At the MACE-MPA-0 (machine-learned potential) level, CuPt-ordered Ga$_{0.5}$Al$_{0.5}$As (-1.5% [0001] uniaxial strain) shows a volume of 23.3 Å³ per atom.
At the r2SCAN+D3(BJ) level, Al$_{2}$GaAs$_{3}$ [P3m1] shows a volume of 22.5 Å³ per atom.
At the GGA-PBEsol level, Mo$_{3}$W$_{2}$Nb [C2/m] (-1.6% (010) biaxial strain) shows a volume of 15.5 Å³ per atom.
At the r²SCAN level, B1 RbCl shows a volume of 36.0 Å³ per atom. In the lab, RbCl (Fm-3m) shows a volume of 35.63 Å³/atom (diffraction).
At the r²SCAN level, AlInYN$_{3}$ [P$\bar{3}$m1] (P$\bar{3}$m1 atomic arrangement with 0% mixed pairs) shows a volume of 11.8 Å³ per atom.
At the r²SCAN level, hexagonal ReB$_{2}$ [P6$_{3}$/mmc] (pressurized to 6 GPa) shows a volume of 9.0 Å³ per atom. As measured, ReB2 (P63/mmc) at ambient pressure has a volume of 9.08 Å³/atom (diffraction).
According to MACE-MPA-0 (machine-learned potential), PdPtSbBi [P3m1] has a volume of 22.4 Å³ per atom.
According to CHGNet 0.3.0 (machine-learned potential), In2Ge2O7 [Fd-3m] (+1.2% biaxial strain in the (001) plane) has a volume of 11.2 Å³ per atom. In experiments on unstrained In2Ge2O7 (C2/m), the volume is 12.73 Å³/atom (300 K, diffraction).
At the PET-MAD-S 1.6 (machine-learned potential) level, MoTiCaO$_{6}$ [P312] (-2% [0001] uniaxial strain) shows a volume of 12.4 Å³ per atom.
According to PET-OMat-S (machine-learned potential), WMo3N4 [C2/m] (-1.5% uniaxial strain along [010]) has a volume of 10.0 Å³ per atom.
At the GGA-PBE level, TaCuS2 [P63mc] (-3% biaxial strain in the (0001) plane) shows a volume of 15.8 Å³ per atom.
According to GGA-PBEsol, Ni3CoAl6 [P3m1] has a volume of 13.4 Å³ per atom.
At the GGA-PBEsol level, ordered FeSe$_{0.5}$Te$_{0.5}$ [Pmmn] (-0.8% [001] uniaxial strain) shows a volume of 15.9 Å³ per atom.
According to r²SCAN, NbTi2Al6 [C222] has a volume of 16.7 Å³ per atom.
At the GGA-PBE level, Co$_{3}$La$_{2}$ [Cmce] shows a volume of 19.2 Å³ per atom. Measurements on Co3La2 (Cmce) find a volume of 19.59 Å³/atom (diffraction).
At the EAM (force field) level, TaMo [Cmmm] (+1.5% biaxial strain in the (100) plane) shows a volume of 16.9 Å³ per atom.